Q: What does DFT-LDA give for the (010) surface of TaVO5 [P21/m] (3.7 Å film)?
A: The ionization energy is 7.18 eV.

Measurements on TiO2 (phase not stated) find an ionisation energy of 7.3 eV.
Q: What does DFT-LDA give for a (010) slab of titania-II [Pbcn, No. 60] (film thickness 5.4 Å)?
A: The ionization energy is 7.72 eV.

Q: What does DFT (PBEsol) give for the (110) surface of rock-salt PbSe [Fm-3m] (4.4 Å film)?
A: The ionization energy is 4.82 eV.

In the lab, SiO2 (amorphous) shows an ionisation energy of 9.4 eV.
Q: What does HSE06@PBE give for a (100) slab of α-cristobalite silicon dioxide [P41212, No. 92] (film thickness 5.0 Å)?
A: The ionization energy is 9.92 eV.

Task: estimate the r2SCAN meta-GGA result for a (11-20) film of Cs2O (about 8 Å thick, with Rb for the outermost Cs).
Answer: ionization energy 1.68 eV

Task: estimate the DFT (PBEsol) result for a (11-20) thin film of C1 Ca1 F1 K1 O3 (about 8 Å thick, with sulfur in place of the outermost oxygen).
Answer: ionization energy 5.54 eV

Q: What does DFT (PBE) give for a (110) film of InP (about 8 Å thick, with Y for the outermost In)?
A: The ionization energy is 4.41 eV.

Experiment gives ZnO (P63mc) an ionisation energy of 7.3 eV (n-type, depends on adsorbed gases).
Q: What does DFT (PBE) give for a (110) slab of B3 zinc(II) oxide (film thickness 8.2 Å)?
A: The ionization energy is 5.93 eV.

Q: What does SCAN give for the (010) surface of Ga2AlPAs2 [Cm] (7.9 Å film)?
A: The ionization energy is 5.46 eV.

Task: estimate the DFT (PBE) result for a (001) thin film of potassium iodide (KI) (about 11 Å thick, with sodium in place of the outermost potassium).
Answer: ionization energy 6.11 eV

Task: estimate the DFT-LDA result for a (001) slab of alpha-tin (6.5 Å slab, dangling bonds saturated with H).
Answer: ionization energy 5.13 eV

In experiments on GaSe (P-6m2), the ionisation energy is 5.4 eV (ultraviolet photoemission in ultrahigh vacuum).
Task: estimate the HSE06@PBE result for a sheet of GaSe [P-6m2] (1 layer).
Answer: ionization energy 6.32 eV

Q: What does RPBE give for a (010) slab of orthorhombic silver aluminum oxide (film thickness 6.9 Å)?
A: The ionization energy is 5.69 eV.

Task: estimate the r2SCAN meta-GGA result for the (0001) surface of Pr2O3 [P-3m1] (5.9 Å film).
Answer: ionization energy 3.76 eV

Q: What does DFT (PBEsol) give for the (110) surface of BNbO4 [I41/amd] (6.7 Å film)?
A: The ionization energy is 7.72 eV.

Q: What does DFT (PBEsol) give for a (11-20) slab of Cd1 N2 Si1 [R3m, No. 160] (film thickness 9.4 Å)?
A: The ionization energy is 5.08 eV.

Q: What does rev-vdW-DF2 give for a freestanding sheet of boron nitride (BN) [Fmm2, No. 42] (3-layer stack)?
A: The ionization energy is 5.88 eV.

Q: What does vdW-DF2 give for a (010) slab of Pd1 S1 Se1 [P21/c, No. 14] (film thickness 5.7 Å)?
A: The ionization energy is 5.49 eV.

Q: What does r2SCAN+rVV10 give for a freestanding sheet of S1 Se1 Ti1 [P63mc, No. 186] (1-layer-thick film)?
A: The ionization energy is 6.48 eV.

Q: What does r2SCAN meta-GGA give for the (100) surface of InGa2P2Sb [I-4m2] (8.2 Å film)?
A: The ionization energy is 4.90 eV.

Task: estimate the r2SCAN+D4 result for a freestanding sheet of Sb2 Se1 Te2 [R3m, No. 160] (1-layer-thick film) (remark: doubtful).
Answer: ionization energy 5.56 eV

Task: estimate the MS2 result for the (10-11) surface of hexagonal-diamond Ge [P63/mmc] (17.1 Å film, hydrogen-capped).
Answer: ionization energy 4.51 eV

Q: What does DFT (PBE) give for the (11-20) surface of AgInTe2 [R3m] (4.7 Å film)?
A: The ionization energy is 5.39 eV.

Q: What does DFT (PBE) give for a (010) slab of ordered Hf0.5Zr0.5O2 [P21/m, No. 11] (film thickness 7.1 Å)?
A: The ionization energy is 5.78 eV.

Task: estimate the HSE06 hybrid DFT result for a freestanding sheet of Ba1 Cl1 P1 Sn1 (remark: doubtful).
Answer: ionization energy 5.20 eV

Q: What does HSE06 hybrid DFT give for a (100) slab of ordered MgSn0.5Si0.5N2 [I-4, No. 82] (film thickness 11.8 Å)?
A: The ionization energy is 5.71 eV.

Q: What does PBE0@PBE give for a sheet of Sn2S3Se [Cm] (2 layers) (remark: doubtful)?
A: The ionization energy is 7.01 eV.

Task: estimate the PBEsol+D3 result for a freestanding sheet of ordered GaSe0.25S0.75 [Cm, No. 8] (2-layer stack) (remark: doubtful).
Answer: ionization energy 5.72 eV

Q: What does PBEsol+D3 give for a sheet of SiH [P-3m1] (2 layers)?
A: The ionization energy is 5.05 eV.

Task: estimate the HSEsol result for the (11-20) surface of In4AlAs2Sb3 [R3m] (9.0 Å film).
Answer: ionization energy 5.14 eV

Q: What does rVV10 give for a sheet of WMoTe4 [Pmmn] (1 layer)?
A: The ionization energy is 4.92 eV.

Task: estimate the DFT (PBEsol) result for the (100) surface of ZnSb2O6 [P42/mnm] (4.7 Å film).
Answer: ionization energy 7.82 eV